First-principles data

crystal; symmetry; system; theory; computed band gap [eV]; observed
LaNiGe; No. 187; -; r2SCAN meta-GGA; 0.0; -
Bi2Ge2O7; No. 12; under 12 GPa pressure; HSE06 hybrid DFT; 3.4; -
In2GaAlSb4; No. 115; -; HSE06 hybrid DFT; 0.8; -
YSc2InN; No. 123; uniaxial strain ε = +0.75% along [110]; HSE06 hybrid DFT; 0.0; -
K4IClBr2; I-4; -; WC; 4.1; -
Sr2AgAuO4; C2/m; -; DFT (PBEsol); 0.7; -
Nb4Rh4Sn3Sb; P-43m; -1% biaxial strain in the (111) plane; HSE03; 0.0; -
Cu4ZrS4; No. 121; biaxial ε∥ = -0.8%, (110) plane; r2SCAN+D3(BJ); 1.8; -
Mg2SiO4; No. 164; biaxial ε∥ = +1%, (0001) plane; DSH; 8.7; unstrained Mg2SiO4 (forsterite, Pnma): band gap = 7.8 eV
MgPd2Ag; Fm-3m; -; optB88-vdW; 0.0; -
Ba3Sr3As4P2; No. 189; -; HSEsol; 0.9; -
anatase HfO2; -; uniaxial strain ε = -1% along [001]; HSE06 hybrid DFT; 6.1; unstrained HfO2 (monoclinic, P21/c): band gap = 5.8 eV
Pb2Mg2STe2Se; No. 38; -; HSE06 hybrid DFT; 0.3; -
Al2CO; No. 122; -; DD-r2SCANH; 3.4; -
Ag3Al5; Fmm2; -; r2SCAN meta-GGA; 0.0; -
TeS2; No. 43; -; HSE06 hybrid DFT; 1.8; -
rhombohedral Bi2Te3; R-3m; -2.4% uniaxial strain along [1-100]; rVV10; 0.3; unstrained Bi2Te3 (rhombohedral tetradymite, R-3m): band gap = 0.15 eV (spectroscopy)
Hg2SeTe; Pmmn; on the lattice of Sn2SeTe; sX-LDA; 0.0; -
SO2; No. 4; under 6 GPa pressure; DD-r2SCANH; 4.9; -
tetragonal PbTiO3; P4mm; -; DFT (PBEsol); 1.6; -
Mg8SeTe7; No. 156; -; DFT-LDA; 1.8; -
RhAl3; No. 63; at the lattice parameters of AgAl3; DFT-LDA; 0.0; -
K2ZnSnBi2; No. 156; -; DFT (PBEsol); 0.0; -
SrPbCu2O2Se2; No. 156; at the lattice parameters of SrPbCu2O2S2; optPBE-vdW; 0.0; -